Computed values

Rb₄PtPdF₁₂ in R3̄m, at 6 GPa by r2SCAN → theoretical lowest direct bandgap 2.107 eV
2H-silicon carbide, uniaxially strained by +1% along [0001] by HSE06@PBE → theoretical lowest direct bandgap 5.110 eV [lab value: unstrained SiC (3C, F-43m): smallest direct gap 6.0 eV (298 K)]
α-boron by WC → theoretical lowest direct bandgap 1.682 eV [lab value: B (amorphous): smallest direct gap 1.38 eV (film, from spectral dependence of imaginary permittivity, optical constants)]
clinoenstatite (magnesium metasilicate) in P2₁/c by HSE06 → theoretical lowest direct bandgap 6.620 eV [lab value: MgSiO3 (enstatite, Pbca): band gap 8.8 eV (300 K, normal-incidence specular reflectance)]
titanium dioxide (TiO₂) in P6₂22, (101̄0)-plane biaxial strain: -2% by PBE → theoretical lowest direct bandgap 3.486 eV [lab value: unstrained TiO2 (anatase, I41/amd): smallest direct gap 3.5 eV]
CuSb4AlTe8 in C2/m, +1% uniaxial strain along [010] by PBE0 → theoretical lowest direct bandgap 0.187 eV
stishovite (SiO2) in P42/mnm by GW (G₀W₀@PBE) → theoretical lowest direct bandgap 8.366 eV [lab value: optical gap 8.75 eV (single crystal, 290 K, optical absorption threshold)]
InGa₃Se₃S in P3m1 by PBE0 → theoretical lowest direct bandgap 2.339 eV
InGaAl₂P₄ in Pm, sheared by +2.25% between the [001] and [100] axes by PBE+D3 → theoretical lowest direct bandgap 1.424 eV
ilmenite NaBiO3 in R-3, at 4.5 GPa by SCAN → theoretical lowest direct bandgap 1.649 eV
potassium hexachloroniobate(V) (KNbCl₆) in F4̄3m, (001)-plane biaxial strain: +2.4% by GW (G₀W₀@PBE) → theoretical lowest direct bandgap 4.177 eV
La2O3 in P6/mmm by GW (G₀W₀@PBE) → theoretical lowest direct bandgap 2.984 eV [lab value: La2O3 (C-form, Ia-3): optical gap 5.6 eV (film, onset of strong absorption, UV absorption edge)]
rubidium chloride (RbCl) in Pm3̄m, uniaxially strained by +1.2% along [110] by HSE06@PBE → theoretical lowest direct bandgap 6.489 eV [lab value: unstrained RbCl (Fm-3m): band gap 8.5 eV]
magnesium metavanadate (MgV₂O₆) in C2/m, at 4 GPa by vdW-DF → theoretical lowest direct bandgap 2.518 eV
ordered Si₀.₅Ge₂.₅N₄ in Pm, uniaxially strained by +2.4% along [010] by HSE06@PBE → theoretical lowest direct bandgap 3.629 eV
alumina (Al₂O₃) in R3m by HSE06 → theoretical lowest direct bandgap 6.041 eV [lab value: Al2O3 (R-3c): band gap 9.0 eV]
ordered In₀.₅Ga₀.₅N in Pmc2₁ by WC → theoretical lowest direct bandgap 0.468 eV [lab value: In0.5Ga0.5N (alloy, wurtzite, P63mc): band gap 1.75 eV (film, 295 K, optical absorption)]
YScAl2N4 in Pmm2, -3% uniaxial strain along [100] by HSE06 → theoretical lowest direct bandgap 1.910 eV
titanium carbide (TiC) in P3m1 by PBE (remark: doubtful: the gap is so narrow that the bands may be crossed or inverted) → theoretical lowest direct bandgap 0.429 eV
TiSnS₂Se₂ in P3m1, (0001)-plane biaxial strain: -3% by PBE0 (remark: doubtful: the step to a band edge, which was taken from another method's bands, may not hold here) → theoretical lowest direct bandgap 1.387 eV
GeHfO₄ in P6̄m2 by HSE06@PBE → theoretical lowest direct bandgap 6.168 eV
Li₂TaNbO₆ in R3 by PBE0@PBE → theoretical lowest direct bandgap 6.189 eV
Cu3TeS3Cl in R3m, +4.5% shear strain between [1-100] and [11-20] by LDA → theoretical lowest direct bandgap 0.724 eV
YScInN₃ in Cmmm by LDA → theoretical lowest direct bandgap 0.427 eV